Simulation summary

TlCrReO8 (P-3), (0001) surface by r²SCAN+rVV10 → IE (semilocal DFT) 9.20 eV, electron affinity E$_{ea}$ calculated with a semilocal XC functional 6.91 eV
VNi3 (Pmmn) by r2SCAN → atomic volume 10.9 Å^3/atom; vs lab value: VNi3 (I4/mmm): volume = 11.14 Å³/atom (diffraction)
Cd$_2$PdB$_2$F$_{14}$ (P-3) by HSE06 → calculated E$_{gap}$ 4.38 eV
Fe2P-type Pt2Ge (P-62m) by r2SCAN → net magnetic moment μ 0.00 μB per atom
BiCu2SbS4 (Pmn21), (105) surface by r²SCAN+rVV10 → γ$_{surf}$ 0.49 J m-2
GdCs$_3$F$_6$ (Ia-3) by r²SCAN+rVV10 → atomic volume 25.6 Å^3/atom
BiGdO$_3$ (P2$_1$/m) by r2SCAN → net magnetic moment μ 0.00 μB per atom
Ti$_3$Mg$_2$O$_2$N$_3$ (I4/mmm) by r2SCAN → density ρ 4.66 g/cm3, signed distance to the hull of all other phases (positive above) 46 meV per atom, E$_{coh}$ per atom 6.06 eV atom⁻¹, DOS at E$_F$ 0.24 per eV per atom
Re$_4$Te$_3$S$_5$ (R3m) by r²SCAN+rVV10 → net magnetic moment μ 0.00 μB per atom
(0001) Co$_3$Ge$_2$S$_2$ surface (R-3m) by r2SCAN → WF 5.27 eV
Mo$_2$Be$_2$Mg$_3$N$_6$ (P-3m1) by r2SCAN → shear modulus μ 195 GPa, Young modulus 462 GPa
AlAsSe$_3$ (C2/m) by r²SCAN+D4 → K$_0$ 19 GPa